First-principles data

Within PBEsol, Ru3W (Imm2) (uniaxial [001] strain of -3%) is found to have a volume of 13.7 Å^3/atom.
AlNO8Sc4Si (P21/c) was studied in PBEsol, where its volume equals 11.4 Å^3/atom.
Within r2SCAN, Co3AgAl4 (P4/mmm) (at 3 GPa) is found to have a volume of 12.3 Å^3/atom.
PtSe6SnTi (Cm) was studied in rev-vdW-DF2, where its volume equals 23.1 Å^3/atom.
Within r²SCAN+D3(BJ), C4H6O2 (P21/c) (at 1.5 GPa) (remark: doubtful: the cell isn't fully relaxed) is found to have a volume of 7.6 Å^3/atom. Experiment gives C4H6O2 (P21/c) at ambient pressure a volume of 8.96 Å³/atom (180 K, diffraction).
hcp Cu was studied in PBEsol, where its volume equals 11.4 Å^3/atom. In experiments on Cu (Fm-3m), the volume is 11.81 Å³/atom (diffraction).
Al2Ni3PdTi2 (P3m1) (uniaxial [1-100] strain of +1%) was studied in PBEsol, where its volume equals 13.6 Å^3/atom.
Within PBEsol, GePbC (I41md) is found to have a volume of 20.0 Å^3/atom.
Within r2SCAN, AlCoMoRu (Pmmm) is found to have a volume of 13.5 Å^3/atom.
Within r²SCAN+D3(BJ), Hf2NbS5Te (Cm) is found to have a volume of 22.7 Å^3/atom.
BeSeTeZn (R3m) was studied in HSE06, where its volume equals 22.7 Å^3/atom.
Within PET-OMat-S (machine-learned potential), AgCu7 (P-6m2) (at 3 GPa) is found to have a volume of 13.5 Å^3/atom.
Within PBEsol, ordered SrZr0.5Ti0.5O3 (P4/mmm) is found to have a volume of 13.0 Å^3/atom.
IrNi3Si2 (P-6m2) was studied in r2SCAN, where its volume equals 11.7 Å^3/atom.
FeNiPt2 (P4/mmm) was studied in N12, where its volume equals 13.1 Å^3/atom.
Fe6PtPd (C2/m) (C2/m order) was studied in r2SCAN (remark: doubtful: it relaxed to a cell whose proportions differ from the given one's by over 8%), where its volume equals 13.0 Å^3/atom.
Within PBEsol, AgHfTa (P4/nmm) is found to have a volume of 18.4 Å^3/atom.
HfSSe7Sn3 (Cm) was studied in r²SCAN+rVV10, where its volume equals 25.9 Å^3/atom.
CoFe4Mn2Ni5 (Pmm2) (uniaxial [010] strain of -0.5%) was studied in PET-OMat-S (machine-learned potential), where its volume equals 11.1 Å^3/atom.
Cu4Zn3 (Immm) (7.5 GPa) was studied in PBEsol, where its volume equals 11.6 Å^3/atom.
Cd4S6SeZn3 (R3m) was studied in Stillinger-Weber (force field), where its volume equals 22.9 Å^3/atom.
Within r2SCAN, NiW3 (Pm-3n) is found to have a volume of 14.7 Å^3/atom.
Nb2VAu2 (I4/mmm) was studied in HSE06, where its volume equals 16.6 Å^3/atom.
Within SevenNet-0 (machine-learned potential), La3Ni2O6 (I4/mmm) is found to have a volume of 14.1 Å^3/atom. Measurements on it find a volume of 13.83 Å³/atom (298 K, diffraction).
Within LAK, InPd (Pm-3m) (ε_biax = +3% in the (111) plane) is found to have a volume of 19.5 Å^3/atom.
Br2I2Li2Zn (P1) was studied in HSE06, where its volume equals 31.9 Å^3/atom.
Within r2SCAN, rutile-type O2Ru is found to have a volume of 10.4 Å^3/atom. Experiment gives it a volume of 10.46 Å³/atom (diffraction).
PdSe3Sn (C2/m) was studied in r²SCAN+rVV10, where its volume equals 26.5 Å^3/atom.
InO7Ru2Y (Imma) was studied in r²SCAN+rVV10 (remark: not the ground state), where its volume equals 11.5 Å^3/atom.
AlAs3Ga2 (Cm) was studied in r2SCAN, where its volume equals 22.8 Å^3/atom.
HfZnGa2 (P4/mmm) was studied in LDA, where its volume equals 15.4 Å^3/atom.
Within GFN1-xTB (tight binding), CGe13Si2 (P3m1) (ε_biax = +1% in the (0001) plane) is found to have a volume of 22.9 Å^3/atom.